Simulation summary

- CaLaNi3 (space group Aem2): DFT-r2SCAN V/N 18 Å3/atom
- trigonal InSnF3 (space group P-3): r2SCAN, averaged at 300 K direction-averaged hole mass 3.58 mₑ
- surface of H3CO–Si(O)(O)–Si–SH dimers at a strain of −1%: r2SCAN ΔSCF with a full core hole Si(2p) core-electron binding energy shift at the left atom 2.58 eV, Si 2p binding energy shift of the right atom 0.78 eV
- tetragonal La7Sn3C2 (space group I4/mmm): DFT-r2SCAN magnetic moment 0.0 μB/atom
- K3LuI6 (space group C2): r2SCAN+rVV10 density 3.85 g/cm3, E_hull (compound itself excluded from the hull) 30 meV per atom, cohesive energy of the solid 3.21 eV atom⁻¹
- cubic As4O6: DFT-r2SCAN density 3.72 g/cm3, E_hull (compound itself excluded from the hull) -114 meV per atom, cohesive energy of the solid 4.11 eV atom⁻¹ [experimental value: density = 3.87 g/cm³ (arsenolite, 298 K, X-ray density), cohesive energy = 4.1007 eV per atom (arsenolite, 0 K)]
- monoclinic Pb3(PO4)2 (space group C2/c): DFT-r2SCAN magnetic moment 0.0 μB/atom
- LiSbO3 (space group C2/m): DFT-r2SCAN V/N 12 Å3/atom [experimental value: LiSbO3 (Pnna): volume = 10.78 Å³/atom (diffraction)]
- GaP with 33% GaAs, doped with 10^17.5 cm⁻³ Be, grown at 900 °C with anion share 0.4: r2SCAN (remark: an upper limit) log10 of the number of compensating elementary charges per cm³ 12
- orthorhombic SmRu2CP (space group Cmcm), (1 1 2) slab: RPBE dissociation barrier of adsorbed N2 (RPBE) 2.48 eV, RPBE activation energy for N2 dissociation from the gas phase 2.16 eV, N2 dissociation TS energy (RPBE) 2.16 eV, ΔE_ads of undissociated N2 at the RPBE level -0.32 eV
- YAgTe2 (space group P-421m): DFT-HSE06 theoretical smallest direct band-gap energy Eg,dir 1.49 eV
- 2H-BP (thickness 9 µm, doping 2e15 cm⁻³): Band-to-band tunnelling model with HSE06 gap and PBE momentum matrix elements (remark: an upper limit) log10(J_tunnel) at VBR -20 A/cm²
- hexagonal InAlS3 (space group P63mc), substitutional P on the S site: r2SCAN+rVV10, against HSE06's band edges acceptor level above the VBM 0.86 eV, ionization energy of the deepest defect level, measured from the nearer band edge 0.86 eV
- monoclinic Ba2PtAg (space group P21/m), (1 0 2) slab: DFT-r2SCAN specific surface energy 0.4 J/m²
- cubic Pb4OF6 (space group P-43m): DFT-r2SCAN theoretical band-gap energy 3.6 eV
- monoclinic PbMgI4 (space group P2/m), (1 1 -1) slab: r2SCAN+rVV10 specific surface energy 0.2 J/m²
- tetragonal LaTeCl (space group P4/nmm): DFT-r2SCAN density 5.80 g/cm3, E_hull (compound itself excluded from the hull) -13 meV per atom, cohesive energy of the solid 4.81 eV atom⁻¹
- ZnTe, doped with 10^19.1 cm⁻³ P, grown at 1000 °C with anion share 0.27: HSE (33% exact exchange) defect energies in mass action log10 of the hole concentration in cm⁻³ 19.10, supersaturation in energy terms -0.254 eV
- orthorhombic YOs2B2 (space group Fddd): DFT-r2SCAN formation energy -0.5 eV atom⁻¹
- hexagonal Tl3AsO4 (space group P63): r2SCAN+rVV10 theoretical band-gap energy 2.7 eV
- ThIrSi3 (space group I4mm), (100) surface: DFT-r2SCAN work function 4.0 eV
- NbCoAs (space group Pnma): DFT-r2SCAN formation energy -0.5 eV atom⁻¹
- Tl2Sn2S5 (space group C2/c): r2SCAN+rVV10 magnetic moment 0.0 μB/atom
- TiVN2 (space group R-3m): DFT-r2SCAN maximum local magnetic moment 1.40 Bohr magnetons, saturation magnetic polarisation Js 0.00 T, abs((N_↑ − N_↓)/(N_↑ + N_↓)) at EF 0.0 %, energy gain of the FM state over the most stable alternative spin configuration -197 meV per magnetic atom